First-principles data

At the DFT (PBEsol) level, the (1 0 0) surface of TiGaSb (Fdd2, #43) (5.3 Å thick) shows a surface energy of 0.91 J/m².

According to r2SCAN+SOC, Zn substituting for Si (next to 2 Co and 2 Ni) in CoNi2Si6 (Immm) (1 in 24) has a density of states within about 0.4 eV of the Fermi level of 0.169 states/eV per atom.

At the MACE-MPA-0 (machine-learned potential) level, the (1 1 0) surface of bcc indium (8.1 Å thick) shows a surface energy of 0.32 J/m². Measurements on In (I4/mmm) find a mean surface energy of 0.63 J/m² (generally measured just below the melting point).

According to DFT (PBE), the (11-20) surface of Si2CGe (R3m, #160) (5.0 Å thick) (remark: doubtful) has a density of states within about 0.2 eV of the Fermi level of 0.316 states/eV per atom.

According to DFT (LDA), the (0 1 0) surface of TiPdSi2 (P2_1/m, #11) (5.3 Å thick) has a work function of 4.53 eV.

At the DFT (PBEsol) level, the (100) surface of HgTe (I-4m2) (11.8 Å film) shows a surface energy of 0.18 J/m².

According to PBE+D3(BJ), a 2D slab of Ga3Se2S (Cm, #8) (2-layer-thick film) (remark: doubtful) has an electron affinity of 4.16 eV.

At the PET-OMAD-S (machine-learned potential) level, Zn substituting for Al (Zn_{Al}) (site 5 of 6) in Al6PAs5 (Pm, #6) (1 in every 12 substituted) shows a substitution energy of 1.04 eV.

At the HSE06@PBE level, P substituting for O (P_{O}) (4-fold site) in HInO2 (Pmn2_1, #31) (1 in every 16 substituted) shows a calculated widest gap near the Fermi level of 1.649 eV, a calculated gap between filled and empty levels of 1.649 eV, a net spin moment of the cell of 1 μB and a largest spin moment on one atom of 0.290 μB. In the lab, HInO2 (Pmn21) shows an optical gap of 3.7 eV (at an unstated temperature, by diffuse reflectance, on a powder).

According to LAK, the (001) surface of epsilon-FeSi (P213) (13.3 Å film) (remark: doubtful) has a work function of 4.58 eV.

According to DFT (LDA), the (0 1 0) surface of ScTiN2 (Pmmn, #59) (4.4 Å thick) has a density of states within about 0.2 eV of the Fermi level of 0.418 states/eV per atom.

According to DFT (PBEsol), PtNiAl2 (I4/mmm) has a bulk modulus of 178 GPa.